DFT results

* cubic rubidium manganese fluoride, -1.5% (001) biaxial strain: PET-OMat-S+D3(BJ) (machine-learned potential) average volume per atom 15.4 Å³/atom
* TaNb5C6 in R32, 3 GPa: GGA-PBE average volume per atom 11.5 Å³/atom
* ordered In0.4Ga0.4Al0.2P in Cm: GGA-PBEsol average volume per atom 22.1 Å³/atom
* PtNiCuAl in P4mm: GGA-PBEsol average volume per atom 12.5 Å³/atom
* LaBrCl2 in Pm, -3% uniaxial strain along [100]: GGA-PBE average volume per atom 28.6 Å³/atom
* Co2NiSi6 in I4/mmm, +1.2% (001) biaxial strain: PET-OMat-S (machine-learned potential) average volume per atom 13.0 Å³/atom
* MoSSe in P-6m2, -1.6% (0001) biaxial strain: GFN1-xTB (tight binding) (remark: doubtful: it relaxed to a cell whose proportions differ from the given one's by over 8%) average volume per atom 18.5 Å³/atom
* beta-bismuth monoiodide in C2/m, +2.4% (100) biaxial strain: PBE+D3(BJ) average volume per atom 40.5 Å³/atom; vs expt.: unstrained BiI (C2/m): volume 39.78 Å³/atom (diffraction)
* Sn2STe in R-3m: GGA-PBEsol average volume per atom 27.1 Å³/atom
* ordered In0.75Ga0.25Te0.875S0.125 in Amm2, [100] axis strained uniaxially by -1%: GGA-PBEsol average volume per atom 29.2 Å³/atom
* ordered AlSe0.25S0.75 in Pm: r²SCAN average volume per atom 24.0 Å³/atom
* NbSiC2 in P3m1: PET-OMat-S (machine-learned potential) average volume per atom 12.5 Å³/atom